| Crystal | Space group | System | Functional | Remark | Cell volume per atom [Å3/atom] | measured |
|---|---|---|---|---|---|---|
| LiCuBi$_{2}$O$_{2}$S$_{2}$ | P$\bar{4}$m2 | - | MACE-MPA-0+D3(BJ) (machine-learned potential) | - | 16 | - |
| AuCl$_{3}$ | P2$_{1}$/c | -1% equibiaxial strain in (001) | rev-vdW-DF2 | - | 26 | unstrained AuCl3 (P21/c): volume = 26.81 Å³/atom (diffraction) |
| Au$_{2}$AlBO$_{4}$ | I$\bar{4}$ | - | SevenNet-l3i5 (machine-learned potential) | - | 11 | - |
| Cr$_{3}$CoAl$_{4}$ | P4/mmm | - | r²SCAN | - | 13 | - |
| TiV$_{4}$Nb | F$\bar{4}$3m | - | r²SCAN | - | 15 | - |
| Cu$_{2}$GaAsSe$_{4}$ | I$\bar{4}$ | - | PBEsol+D3 | - | 23 | - |
| TiTa$_{2}$NiSi$_{4}$ | Pm | - | r²SCAN | - | 15 | - |
| Cu2FeAlO4 | P-3m1 | - | r²SCAN | doubtful: the run may have ended in a false, metastable or unconverged electronic or spin state | 10 | - |
| IrPt$_{5}$ | C2/m | - | PET-MAD-S 1.6 (machine-learned potential) | - | 15 | - |
| Ti3Pd5 | P4/mmm | - | PET-OMat-S (machine-learned potential) | - | 16 | - |
| CaMg5As4 | P-3m1 | +1% biaxial strain in the (0001) plane | HSE | - | 23 | - |
| C4H6N4O3Se2 | P-1 | - | rVV10 | - | 11 | - |
| O | P4$_{2}$/mnm | - | r2SCAN+D3(BJ) | - | 17 | - |
| ScInGa2S6 | Imm2 | - | MACE-MPA-0 (machine-learned potential) | - | 22 | - |
| C20H17ClN2O4 | P1 | at 4.5 GPa | PET-OMat-S+D3(BJ) (machine-learned potential) | - | 8 | C20H17ClN2O4 (P1) at ambient pressure: volume = 10.29 Å³/atom (296 K, diffraction) |
| Sc4AuAg2Cd | R-3m | - | r²SCAN | - | 20 | - |